Computed values

crystal & space group & case & theory & remark & result & lab value \\
\hline
trigonal AsI$_3$ & P-31m & - & PBE+D3(BJ) & - & shear modulus (Hill average) 7.11 GPa; Young's modulus (Hill average) 18.02 GPa; elastic constant C11 36.94 GPa; elastic constant C12 8.70 GPa; elastic constant C13 3.13 GPa & - \\
Hf$_2$CS MAX phase & - & - & LAK & doubtful: it includes the strain energy of another functional's geometry & energy of formation -1.43 eV/atom & - \\
α-GeTe & - & - & GGA-PBEsol & - & elastic constant C33 57.67 GPa; elastic constant C44 42.33 GPa; Poisson's ratio (Hill average) 0.196; longitudinal speed of sound in a polycrystal 3.753 km/s; transverse speed of sound in a polycrystal 2.308 km/s; elastic Debye temperature 255.7 K & Poisson's ratio 0.27 (resonant ultrasound spectroscopy at room temperature), longitudinal speed of sound 2.98 km/s (polycrystal, 300 K, resonant ultrasound), transverse speed of sound 1.8 km/s (polycrystal, resonant ultrasound spectroscopy), Debye temperature 166 K (calorimetric, low-temperature limit) \\
rutile TiO$_2$ & - & -3% biaxial strain in the (001) plane & PW91 & - & volume 10.2 Å³/atom & unstrained TiO2 (P42/mnm): volume 10.41 Å³/atom (diffraction) \\
hexagonal HfMoN$_2$ & P-6m2 & +4.5% shear strain between [11-20] and [1-100] & GGA-PBEsol & - & density of states within about 0.2 eV of the Fermi level 0.434 states/eV per atom; mean Fermi velocity 4.794 10⁵ m/s; shear stress 1.549 GPa & - \\
orthorhombic FeGe$_2$ & Fmmm & +1% biaxial strain in the (110) plane & GGA-PBEsol & - & volume 14.0 Å³/atom & - \\
monoclinic Ta$_2$Nb$_3$TiC$_6$ & Pm & -1.2% uniaxial strain along [010] & GGA-PBEsol & - & volume 10.8 Å³/atom & - \\
tetragonal ordered PbSe$_{0.5}$Te$_{0.5}$ & P4/mmm & - & BLYP & - & theoretical band gap 0.31 eV & PbSe0.5Te0.5 (alloy, Fm-3m): band gap 0.3 eV (300 K, optical gap) \\